Calculations on Al2O3 (alumina) (R3m) with DFT (PBEsol) (remark: without LO-TO splitting) yield a highest phonon wavenumber at q = 0 (without LO–TO splitting) of 847 1/cm. When Al2O3 (corundum, R-3c) is measured, the highest zone-centre phonon is 751 cm⁻¹ (ceramic, Raman backscattering).

Calculations on Zn2Ge2P3Sb (C2) with r2SCAN meta-GGA (remark: without LO-TO splitting) yield a highest phonon wavenumber at q = 0 (without LO–TO splitting) of 371 1/cm.

With DFT (PBEsol), we obtain for K2AgSbO4 (I-4) (remark: without LO-TO splitting) a highest phonon wavenumber at q = 0 (without LO–TO splitting) of 662 1/cm.

With r2SCAN meta-GGA, we obtain for InTeS (Cmcm) (remark: without LO-TO splitting) a highest phonon wavenumber at q = 0 (without LO–TO splitting) of 247 1/cm.

Calculations on Sb2Se2Te (R-3m) (-3% uniaxial deformation along [11-20], cell otherwise fixed) with DFT-LDA (remark: without LO-TO splitting) yield a highest phonon wavenumber at q = 0 (without LO–TO splitting) of 198 1/cm.

Calculations on SrMg2AuGa (I4mm) with DFT (PBEsol) (remark: without LO-TO splitting) yield a highest phonon wavenumber at q = 0 (without LO–TO splitting) of 258 1/cm.

Calculations on KLaS2 (potassium lanthanum sulfide) (R-3m) (+1.5% uniaxial strain parallel to [1-100]) with HSE06 hybrid DFT (remark: without LO-TO splitting) yield a highest phonon wavenumber at q = 0 (without LO–TO splitting) of 242 1/cm.

With rVV10, we obtain for CuC2N3 (copper(I) dicyanamide) (Cmcm) (ε_biax = +2% in the (010) plane) (remark: doubtful: it relaxed to a cell whose proportions differ from the given one's by over 8%; without LO-TO splitting) a highest phonon wavenumber at q = 0 (without LO–TO splitting) of 2360 1/cm. Experimentally, unstrained CuC2N3 (Cmcm) has a highest zone-centre phonon of 2294 cm⁻¹ (powder, Raman and infrared spectroscopy).

With r2SCAN meta-GGA, we obtain for In2AlGaN3Sb (Cm) (remark: without LO-TO splitting) a highest phonon wavenumber at q = 0 (without LO–TO splitting) of 782 1/cm.

Calculations on CaClI (C2/m) (+3% uniaxial strain parallel to [001]) with PBEsol+D3 (remark: without LO-TO splitting) yield a highest phonon wavenumber at q = 0 (without LO–TO splitting) of 244 1/cm.

Calculations on D022 NbAl3 (I4/mmm) (-1.5% uniaxial strain along [100], other dimensions held) with PET-OMat-S (machine-learned potential) (remark: without LO-TO splitting) yield a highest phonon wavenumber at q = 0 (without LO–TO splitting) of 362 1/cm.

Calculations on La2NiCu (Amm2) with MACE-MPA-0 (machine-learned potential) (remark: without LO-TO splitting) yield a highest phonon wavenumber at q = 0 (without LO–TO splitting) of 136 1/cm.

Calculations on Cs2CaH2F2 (I4/mmm) (pressurized to 4 GPa) with r2SCAN meta-GGA (remark: without LO-TO splitting) yield a highest phonon wavenumber at q = 0 (without LO–TO splitting) of 1098 1/cm.

With DFT (PBEsol), we obtain for BaAuSeF (P4/nmm) (remark: without LO-TO splitting) a highest phonon wavenumber at q = 0 (without LO–TO splitting) of 255 1/cm.

Calculations on Li2Zn (Cmcm) with DFT (PBEsol) (remark: without LO-TO splitting) yield a highest phonon wavenumber at q = 0 (without LO–TO splitting) of 423 1/cm.

Calculations on Li2PtH6 (Fm-3m) (+1.2% biaxial strain in the (001) plane) with DFT (PBEsol) (remark: without LO-TO splitting) yield a highest phonon wavenumber at q = 0 (without LO–TO splitting) of 2134 1/cm.

With PET-MAD-S 1.6+D3(BJ) (machine-learned potential), we obtain for Cu2In2S3Te (C2) (remark: without LO-TO splitting) a highest phonon wavenumber at q = 0 (without LO–TO splitting) of 311 1/cm.

With HSE06 hybrid DFT, we obtain for CdIn2O4 (cadmium indate) (P-42m) (remark: without LO-TO splitting) a highest phonon wavenumber at q = 0 (without LO–TO splitting) of 628 1/cm.

With PET-OMat-S (machine-learned potential), we obtain for Mn3Fe5 (R32) (remark: without LO-TO splitting) a highest phonon wavenumber at q = 0 (without LO–TO splitting) of 343 1/cm.

Calculations on ordered Al0.75In0.25P0.25As0.25Sb0.5 (Amm2) (cell parameters taken from Al3GaPAsSb2) with DFT (PBEsol) (remark: without LO-TO splitting) yield a highest phonon wavenumber at q = 0 (without LO–TO splitting) of 410 1/cm.

Calculations on CaYSe2 (P4/mmm) with DFT-LDA (remark: without LO-TO splitting) yield a highest phonon wavenumber at q = 0 (without LO–TO splitting) of 243 1/cm.

Calculations on MnRhCoSi (F-43m) with MACE-MPA-0 (machine-learned potential) (remark: without LO-TO splitting) yield a highest phonon wavenumber at q = 0 (without LO–TO splitting) of 291 1/cm.

With HSE06+D3(BJ), we obtain for ordered W0.75Mo0.25S0.75Se1.25 (P3m1) (remark: without LO-TO splitting) a highest phonon wavenumber at q = 0 (without LO–TO splitting) of 446 1/cm.

Calculations on WCuAl (P3112) with DFT (PBEsol) (remark: without LO-TO splitting) yield a highest phonon wavenumber at q = 0 (without LO–TO splitting) of 363 1/cm.